| formula | space group | case | theory | remark | result | experiment |
|---|---|---|---|---|---|---|
| monoclinic K1 La1 Rb1 S1 Te3 Y1 | Pm, no. 6 | - | HSE06 | - | E$_f$ -1.75 eV/atom | - |
| trigonal Cd2 S2 Te1 Zn1 | P3m1, no. 156 | - | PET-OMat-S (machine-learned potential) | without LO-TO splitting | highest Γ-point phonon frequency 282 cm⁻¹ | - |
| hexagonal Ge2 P1 W6 | P-62m, no. 189 | - | TPSS | - | DOS within ~0.2 eV of E$_F$ 0.788 states/eV per atom | - |
| L12-ordered CoPt$_3$ | - | (001) biaxial strain, ε = +1.5% | LDA | - | net magnetic moment μ 0.73 μB per atom | unstrained Co0.25Pt0.75 (Pm-3m): saturation moment per atom 0.61 μB |
| monoclinic Al1 Ga2 In1 P4 | Pm, no. 6 | - | PBEsol | - | theoretical band gap 1.14 eV | - |
| tetragonal Hf2 Lu1 Nb1 O8 | I-4, no. 82 | - | r2SCAN | - | average electron effective mass 2.16 mₑ | - |
| rhombohedral Cu1 F6 Pt1 | R-3, no. 148 | +2% uniaxial deformation along [0001] | r2SCAN | without LO-TO splitting | highest Γ-point phonon frequency 569 cm⁻¹ | - |
| cubic Al2 Co1 Fe1 | Fm-3m, no. 225 | at 10 GPa | PET-OMAD-S (machine-learned potential) | - | incompressibility 228 GPa | - |